DFT results

| Crystal | Space group | Method | Remark | Result | experiment |
|---|---|---|---|---|---|
| trippkeite (copper(II) metaarsenite) | - | RPBE | it relaxed far from the starting structure | a-axis length 10.594 Å; cell parameter along the c axis 5.717 Å | a = 8.59, c = 5.57 Å (trippkeite, single crystal, X-ray diffraction) |
| Al20LaV2 | Fd-3m | optB88-vdW | - | longitudinal sound velocity 6.94 km/s; shear sound velocity 4.12 km/s; characteristic Debye temperature Θ 529 K | Debye temperature 430 K (CeCr2Al20-type cubic, powder, calorimetric, heat capacity) |
| lithium zinc phosphate (LiZnPO4) | Cc | PBE0 | - | ε(0) 5.5 | - |
| potassium lead chloride (KPb2Cl5) | P2_1/c | SCAN | it relaxed far from the starting structure | calculated minimum direct band gap 4.11 eV | band gap 4.79 eV (monoclinic) |
| double perovskite Ca2InNbO6 | - | RPBE | - | ε(0) 39.1 | Ca(In0.5Nb0.5)O3 (alloy, perovskite): static permittivity 30 (ceramic, microwave frequency) |
| rock-salt potassium bromide | - | revPBE | - | longitudinal sound velocity 2.81 km/s; shear sound velocity 1.63 km/s; characteristic Debye temperature Θ 155 K | longitudinal speed of sound 3.08 km/s (298 K), transverse speed of sound 1.696 km/s (rock salt, single crystal, 300 K, Hill average of single-crystal constants, ultrasonic pulse), Debye temperature 174 K (near absolute zero) |
| hafnium tin carbide MAX phase | - | HSE06, corrected for spin-orbit coupling | - | ΔE_f -0.84 eV atom⁻¹ | - |
| chalcopyrite copper aluminum disulfide | I-42d | HSE06+D3 | - | bulk modulus B 91 GPa | bulk modulus 99 GPa (300 K, X-ray diffraction under pressure) |
| cubic perovskite KMnF3 | Pm-3m | revTPSS | - | volume per atom 14.9 Å3/atom | volume 14.66 Å³/atom (190 K, diffraction) |
| chalcopyrite copper gallium sulfide | I-42d | optB88-vdW | - | rigidity modulus μ of the isotropic aggregate 34.4 GPa; orientation-averaged Young's modulus 89.8 GPa; isotropic Poisson's ratio 0.304; C11 104 GPa; C12 61.8 GPa; C13 62.7 GPa | - |
| Ba2Cl2Cu3O4 | I4/mmm | vdW-DF3-opt2 | - | magnetic moment 0.07 μB/atom | - |
| orthoferrosilite (ferrous metasilicate) | - | HSEsol | - | a-axis length 5.219 Å; lattice parameter b 18.300 Å; cell parameter along the c axis 9.009 Å | a = 5.236 Å (293 K, powder X-ray diffraction, on the paper's own axes) |
| Cl3HgTl | Pnma | LAK | - | a-axis length 9.358 Å; lattice parameter b 4.444 Å; cell parameter along the c axis 14.173 Å | a = 9.16, b = 4.355, c = 14.04 Å (powder X-ray diffraction, on the paper's own axes) |
| Co2VGa | Fm-3m | BEEF-vdW | - | ΔE_f -0.27 eV atom⁻¹ | formation enthalpy -113 kJ/mol (at 298 K, by direct synthesis calorimetry) |
| diopside (calcium magnesium metasilicate) | - | hybrid DFT (HSE06) | - | ΔE_f -3.04 eV atom⁻¹ | formation enthalpy -3206.2 kJ/mol, or -3.323 eV/atom (diopside, 298 K) |
| As2LaPd2 | I4/mmm | SCAN | - | ΔE_f -1.01 eV atom⁻¹ | - |